formula  symmetry  case  theory  remark  result  expt.
ZnC4H4S4  C2  -  DFT (PBEsol)  -  heat of formation -0.07 eV/atom  -
Nb5V3Au4  P1  -  DFT (PBEsol)  -  transverse elastic wave velocity in the polycrystal 1.952 km s⁻¹; elastic Debye temperature θ_D 259.1 K  -
trigonal SrZrP₂O₈  P3̄m1, No. 164  -  r2SCANh+SOC  -  mean atomic volume 14.0 Å^3/atom  -
trigonal Y₂ZnGa₃  P3m1, No. 156  -  DFT (PBEsol)  -  basal-plane ρλ 15.53 10⁻¹⁶ Ω m²; c-axis resistivity–mean free path product 21.13 10⁻¹⁶ Ω m²; ν_H 0.226; polycrystalline longitudinal elastic wave velocity v_l 4.892 km s⁻¹; transverse elastic wave velocity in the polycrystal 2.913 km s⁻¹; elastic Debye temperature θ_D 357.1 K  -
monoclinic YLu₃Co₄  Cm, No. 8  -  DFT (PBEsol)  -  bulk modulus B_0 87 GPa  -
BiSbSeTe2  P2/m  -  r2SCAN+D3(BJ)  -  mean separation ⟨d⟩ between antimony and its 6 closest neighbors 3.011 Å; mean separation ⟨d⟩ between bismuth and its 6 closest neighbors 3.050 Å  -
delafossite PdCoO2  R-3m  +1% uniaxial strain along [0001]  r2SCAN meta-GGA  doubtful: two programs disagree under PBEsol  c-axis Drude plasma frequency 0.269 eV; c-axis resistivity–mean free path product 4320 10⁻¹⁶ Ω m²  unstrained PdCoO2 (R-3m): plasma energy 0.285 eV (single crystal, along c, 295 K, polarized reflectance)
rhombohedral Al₄BNSb₄  R3m, No. 160  -  r2SCAN+SOC  -  electronic density of states near the Fermi level (within about 0.2 eV) 0.103 states/eV per atom  -
GaAl3As4  P-4m2  -  r2SCAN meta-GGA  -  density ρ 4.090 g/cm^3; mean NN distance 2.457 Å; cell length a 4.016 Å; lattice constant c 11.33 Å; mean As-site bond distance (CN = 4) 2.458 Å  -
tetragonal AgMn₂InTe₄  I4̄2m, No. 121  (001) in-plane biaxial strain of +0.75%  r2SCAN meta-GGA  without LO-TO splitting  ω_max(Γ) 187 cm⁻¹  -
D022 TaNi3  I4/mmm  -  r2SCAN meta-GGA  -  heat of formation -0.34 eV/atom  -
trigonal In₂GaTeSe₂  P3m1, No. 156  +1.6% [112̄0] uniaxial strain  PET-OMAD-S+D3(BJ) (machine-learned potential)  -  lowest zone-center optical phonon frequency (negative if imaginary) 12.02 cm⁻¹  -
trigonal CGe₅  P3m1, No. 156  -  DFT (PBEsol)  -  mean atomic volume 19.1 Å^3/atom  -
orthorhombic CsAlSeS  Ama2, No. 40  -  TM  -  mean atomic volume 34.8 Å^3/atom  -
monoclinic ordered Hf₀.₅Zr₀.₅Au₂CuZn₂  C2/m, No. 12  -  SevenNet-l3i5 (machine-learned potential)  doubtful: it relaxed to a cell whose proportions differ from the given one's by over 8%  transverse elastic wave velocity in the polycrystal 1.082 km s⁻¹; elastic Debye temperature θ_D 143.1 K  -
tetragonal Ta₂Nb₄MoW₅  I4/mmm, No. 139  -  DFT (PBEsol)  -  electronic density of states near the Fermi level (within about 0.4 eV) 0.716 states/eV per atom; frequency of the highest optical mode at Γ in the computed cell 249.7 cm⁻¹; mixing enthalpy with respect to P4/mmm TaNb₂Mo₃ and P4/mmm TaNb₂W₃ 0.433 meV atom⁻¹  -